According to MACE-MPA-0 (machine-learned potential), AuBiOSe (space group Cmme) (remark: without LO-TO splitting) has a top zone-centre optical mode of 391 cm^-1.
At the DFT (PBEsol) level, BaCd2Cs2Se4 (space group C2/m) (uniaxially strained by +3.6% along [100], zero transverse strain) shows a strain energy of 5.667 meV/atom and a uniaxial stress (tension positive) of 1.410 GPa.
At the ωB97X level, double perovskite AlO6Sr2Ta (under uniaxial strain of -1.2% in the [001] direction) shows a calculated min. direct gap of 10.37 eV, a strain energy of 1.386 meV/atom and a uniaxial stress (tension positive) of -2.987 GPa.
At the HSE06 hybrid DFT level, Ba2CrNbO5S (space group I4mm) (remark: not the ground state; doubtful: the cell and its end members may not have kept one structure) shows a mixing enthalpy with respect to Fm-3m Ba2CrNbO6 and Fm-3m Ba2CrNbS6 of 140.9 meV/atom.
At the DFT (PBEsol) level, GeSe2 (space group I4/mcm) shows a V/N of 21.5 Å³ per atom.
At the MACE-MPA-0 (machine-learned potential) level, Ca2O3Zn (space group Immm) shows a lowest optical phonon frequency at Γ (imaginary shown as negative) of -120.7 cm^-1.
According to r2SCAN meta-GGA, AlRu (space group I41/amd) has a crystal density of 7.737 g/cc, an average nearest-neighbour interatomic distance of 2.539 Å, an a-axis length of 3.591 Å, a lattice parameter c of 8.523 Å and an avg. NN distance at the Al site (12 neighbors) of 2.704 Å. In experiments on AlRu (CsCl type (B2), Pm-3m), the density is 7.87 g/cm³ (theoretical density).
At the HISS level, SiO2 (space group Ibam) (remark: without LO-TO splitting) shows a top zone-centre optical mode of 1248 cm^-1. As measured, SiO2 (P42/mnm) has a highest zone-centre phonon of 966.2 cm⁻¹ (Raman).
According to HSE06 hybrid DFT, CuNiSi2Zr (space group I-4m2) (under uniaxial strain of -2.4% in the [100] direction) has a V/N of 13.7 Å³ per atom.
At the r2SCAN meta-GGA level, chalcopyrite-type CuN2P (under uniaxial strain of +2.4% in the [001] direction) shows a V/N of 9.6 Å³ per atom.
At the PET-OMat-S (machine-learned potential) level, BaBi4Cs4Sr3 (space group I-42m) ((001) plane strained biaxially by +1.6%) shows a lowest optical phonon frequency at Γ (imaginary shown as negative) of 21.82 cm^-1.
According to r2SCAN meta-GGA, CaF6Ge (space group R-3) has a lowest optical phonon frequency at Γ (imaginary shown as negative) of 96.53 cm^-1, a relative permittivity εr (electronic contribution, averaged over directions) of 1.971, a directionally averaged long-wavelength refractive index of 1.404 and a refractive index difference ne − no of 0.007.
According to r2SCAN meta-GGA, CuIrLaZn (space group R3m) (fixed SrIrCuZn cell) (remark: without LO-TO splitting) has a top zone-centre optical mode of 222 cm^-1.
According to r2SCAN meta-GGA, Al2Mg3O6 (space group R3m) (fixed Mg3Ga2O6 cell) has an average nearest-neighbour interatomic distance of 1.950 Å and a d_avg (Al site to first-shell neighbours) of 1.980 Å.
According to DFT (PBEsol), Cs2GeF2Cl4 (space group I4/mmm) (+3% biaxial strain in the (001) plane) (remark: without LO-TO splitting) has a top zone-centre optical mode of 586 cm^-1.
At the PET-OMat-S (machine-learned potential) level, ScCo2Sn (space group Fm-3m) shows a V/N of 15.0 Å³ per atom. Measurements on it find a volume of 14.81 Å³/atom (diffraction).
According to DFT (PBEsol), TaNb2W2Ru (space group Cmmm) has a lowest optical phonon frequency at Γ (imaginary shown as negative) of 62.76 cm^-1.
At the optB86b-vdW level, In3Ir2TiZr2 (space group Amm2) shows a calculated band-gap energy of 0.00 eV.
According to PET-MAD-S 1.6 (machine-learned potential), B20 RuSi (uniaxially strained by +1% along [110], zero transverse strain) (remark: without LO-TO splitting) has a top zone-centre optical mode of 402 cm^-1.
At the DFT (PBEsol) level, AsCuNa2 (space group Cmcm) (uniaxially strained by +2% along [001], zero transverse strain) shows a strain energy of 1.592 meV/atom and a uniaxial stress (tension positive) of 1.204 GPa.
At the HSEsol level, CuGeZr2 (space group P4/mmm) shows a lowest optical phonon frequency at Γ (imaginary shown as negative) of 77.43 cm^-1.
According to DFT (PBEsol), CrIr5 (space group P-62m) has a c33 of 702.1 GPa, a c44 of 130.7 GPa, a polycrystalline Poisson's ratio ν (Hill average) of 0.295, a polycrystalline longitudinal sound velocity of 5.440 km/s, a vt (polycrystal) of 2.933 km/s and a Debye temperature from elastic constants of 408.3 K.
At the r2SCAN meta-GGA level, Hf2MnRh (space group P4/mmm) shows a formation energy from the elements of -0.58 eV atom⁻¹.
According to HSE06 hybrid DFT, Mg5S4Te (space group I-4m2) ((001) plane strained biaxially by -1%) has a calculated min. direct gap of 2.797 eV.
At the PET-OMat-S (machine-learned potential) level, L12 HfIr3 (shear strain of +0.75% between the [001] and [110] directions) (remark: without LO-TO splitting) shows a top zone-centre optical mode of 171 cm^-1.
According to DFT (PBEsol), AlAuS2 (space group R-3m) (remark: without LO-TO splitting) has a top zone-centre optical mode of 473 cm^-1.
At the MACE-MPA-0 (machine-learned potential) level, Ru3As2 (space group P-3m1) shows a lowest optical phonon frequency at Γ (imaginary shown as negative) of 118.2 cm^-1.
According to DFT-LDA, KNaRbSb (space group P63mc) has a c13 of 8.96 GPa, a c33 of 30.58 GPa, a c44 of 8.90 GPa, a polycrystalline Poisson's ratio ν (Hill average) of 0.250, a polycrystalline longitudinal sound velocity of 3.178 km/s and a vt (polycrystal) of 1.835 km/s.
At the DD-RSH-CAM+SOC level, AsO3Sc (space group R3m) shows a calculated min. direct gap of 7.031 eV.
According to PET-OMAD-S (machine-learned potential), GeIn6N8Zn (space group P-42m) has a lowest optical phonon frequency at Γ (imaginary shown as negative) of 86.47 cm^-1.
At the PET-OMat-S (machine-learned potential) level, N4NbTiZr2 (space group Pmm2) shows a lowest optical phonon frequency at Γ (imaginary shown as negative) of 82.23 cm^-1.
At the HSE06 hybrid DFT level, AlMgPdZr (space group F-43m) (remark: doubtful: it includes the strain energy of another functional's geometry) shows a formation energy from the elements of -0.57 eV atom⁻¹.